DFT (PBEsol) gives CrNbN2 (P-6m2) (spins alternating (0001) planes) an a of 2.825 Å, a cell length c of 5.405 Å, a crystal density of 7.686 g/cc and a mean nearest-neighbor separation of 2.089 Å.
SevenNet-l3i5 (machine-learned potential) gives orthorhombic HfWO₅ (No. 31) an average volume per atom of 14.7 Å3/atom.
DFT-LDA predicts that TiSiC2 (P3m1) (+3% biaxial strain in the (0001) plane, other dimensions held) (remark: doubtful) has a harmonic average of the effective mass of holes over crystal directions of 1.449 m0.
DFT (r2SCAN) predicts that monoclinic MgZnO₂ (No. 12) (pressure: 7.5 GPa) has an average volume per atom of 9.1 Å3/atom.
vdW-DF-C09 predicts that monoclinic KLaSiS₄ (No. 11) ((001) biaxial strain, ε∥ = +2.4%, ε⊥ = 0) has a computed E_gap of 2.51 eV.
DFT (PBEsol) predicts that orthorhombic Si₃GeSn₂ (No. 44) has an a of 4.115 Å, a lattice constant b of 4.130 Å, a cell length c of 17.57 Å, a crystal density of 4.385 g/cc and a mean nearest-neighbor separation of 2.496 Å.
DFT (r2SCAN) gives tetragonal In₂AlN₃ (No. 119) (constrained to the Ga₂AlN₃ lattice) a computed E_gap of 1.55 eV.
DFT (PBEsol) predicts that rhombohedral Co₃PtNi₃ (No. 160) (-2% uniaxial strain parallel to [0001]) has an electronic density of states near the Fermi level (within about 0.2 eV) of 1.260 states/eV per atom, a spin polarization near the Fermi level of -72.62 %, a maximum atom-resolved spin moment of 1.681 μ_B, an energy difference ΔE with respect to the unstrained lattice of 5.479 meV per atom and a uniaxial stress (+ tensile, − compressive) of -7.641 GPa.
DFT (r2SCAN) gives CoAgZn2 (P4/mmm) (+1% biaxial strain in the (001) plane) an avg. Fermi velocity vF of 5.595 10⁵ m/s.
PET-OMat-S (machine-learned potential) gives Ga3Al3As2Sb4 (Cm) a formation energy per atom of -0.22 eV atom⁻¹.
PET-OMat-S (machine-learned potential) gives tetragonal Cd₂STe (No. 115) ((110) biaxial strain, ε = +1.5%) a lowest zone-center optical phonon frequency (negative if imaginary) of 41.34 cm^-1.
DFT (PBE) predicts that cubic Zn₄Te₃O (No. 215) (remark: doubtful) has an electronic density of states near the Fermi level (within about 0.2 eV) of 0.125 states/eV per atom.
DFT-LDA gives 1T-platinum diselenide (pressure: 0.5 GPa) a computed E_gap of 0.00 eV. Measurements on PtSe2 (1T, P-3m1) find a band gap of 0.62 eV (film, bilayer, scanning tunneling spectroscopy).
PBE+D3(BJ) predicts that trigonal W₂S₃Te (No. 156) (-2.4% uniaxial strain parallel to [11̄00]) has a harmonic average of the effective mass of holes over crystal directions of 0.836 m0, an energy difference ΔE with respect to the unstrained lattice of 7.904 meV per atom and a uniaxial stress (+ tensile, − compressive) of -5.590 GPa.
DFT (r2SCAN) predicts that cubic Rb₂CuSbCl₆ (No. 225) has an a of 10.28 Å, a crystal density of 3.479 g/cc and a mean nearest-neighbor separation of 2.731 Å.
HSE06@PBE gives trigonal CdZn₃O₄ (No. 156) (+1.5% uniaxial strain parallel to [0001]) a computed E_gap of 1.69 eV. When CdZn3O4 (alloy, P63mc) is measured, the band gap is 2.46 eV (film, near-band-edge luminescence).
DFT (PBEsol) predicts that cubic BaHg₃ (No. 221) has a crystal density of 10.50 g/cc, a mean nearest-neighbor separation of 3.458 Å, an a of 4.890 Å and an average distance from the Ba site to its 12 nearest neighbors of 3.458 Å.
HSE06@PBE gives monoclinic KNaH₄N₂ (No. 6) (pressure: 1.5 GPa) a computed E_gap of 3.34 eV.
PET-MAD-S 1.6 (machine-learned potential) gives trigonal Hg₂STe (No. 156) a G_Hill of 13.41 GPa, an E_VRH of 36.46 GPa, an elastic stiffness c11 of 60.27 GPa, an elastic stiffness c12 of 35.04 GPa, an elastic stiffness c13 of 30.29 GPa and an elastic stiffness c33 of 78.21 GPa.
SevenNet-0 (machine-learned potential) predicts that orthorhombic V₇WCN₅ (No. 38) (shear strain of +1.8% between the [100] and [010] directions) has an energy difference ΔE with respect to the unstrained lattice of 1.163 meV per atom and a shear stress component of 2.084 GPa.
PET-OMat-S (machine-learned potential) predicts that monoclinic HfNb₃N₄ (No. 12) has a G_Hill of 159.4 GPa, an E_VRH of 406.9 GPa, a largest normal-mode wavenumber at the simulation cell's Brillouin-zone center of 641.0 cm^-1, an energy relative to the ordered Imm2 structure of -1.600 meV per atom, a ν_VRH of 0.276 and a polycrystalline longitudinal elastic wave velocity vl of 7.330 km/s.
DFT (PBE) gives tetragonal LuIn₂Ge (No. 123) an average volume per atom of 22.7 Å3/atom.
MACE-MPA-0 (machine-learned potential) gives orthorhombic W₃MoO₁₂ (No. 25) ((001) biaxial strain, ε∥ = -2.4%, ε⊥ = 0) an energy difference ΔE with respect to the unstrained lattice of 25.89 meV per atom and an average in-plane stress (tensile positive) of -12.35 GPa.
PBE+D3(BJ) gives monoclinic Mg₁₀TlCd (No. 5) an electronic density of states near the Fermi level (within about 0.4 eV) of 0.334 states/eV per atom.
DFT-LDA gives orthorhombic Ti₃SiO₄ (No. 44) (remark: doubtful: it includes the strain energy of another functional's geometry) a formation energy per atom of -2.44 eV atom⁻¹.
DFT (PBEsol) gives orthorhombic Hf₂Ti₅N₇ (No. 71) ((001) biaxial strain, ε = -2.4%) an electronic density of states near the Fermi level (within about 0.4 eV) of 0.370 states/eV per atom, an energy difference ΔE with respect to the unstrained lattice of 22.35 meV per atom and an average in-plane stress (tensile positive) of -15.24 GPa.
DFT (r2SCAN) predicts that hexagonal TiCrAlC (No. 187) (ordering with P3m1 symmetry, 0% of pairs unlike) (remark: doubtful: it includes the strain energy of another functional's geometry) has an energy relative to the ordered P63mc structure of 21.13 meV per atom.
PET-OMat-S (machine-learned potential) predicts that orthorhombic Ta₃Ga (No. 65) (remark: without LO-TO splitting) has a highest Γ-point phonon frequency of 207 cm^-1.
PET-MAD-S 1.6 (machine-learned potential) predicts that rhombohedral KH₃F₄ (No. 167) (+4.5% uniaxial strain parallel to [11̄00]) (remark: doubtful: it relaxed to a cell whose proportions differ from the given one's by over 8%) has an energy difference ΔE with respect to the unstrained lattice of 2.757 meV per atom and a uniaxial stress (+ tensile, − compressive) of 1.734 GPa.
revTPSS gives NbNiSi (F-43m) (at 3 GPa) an electronic density of states near the Fermi level (within about 0.2 eV) of 0.857 states/eV per atom and an avg. Fermi velocity vF of 3.331 10⁵ m/s.
DFT (PBE) gives layered α-lithium aluminate ((0001) biaxial strain, ε = -0.75%) a computed E_gap of 6.68 eV.
rSCAN predicts that rhombohedral Pb₂CGe (No. 160) has a computed E_gap of 0.00 eV.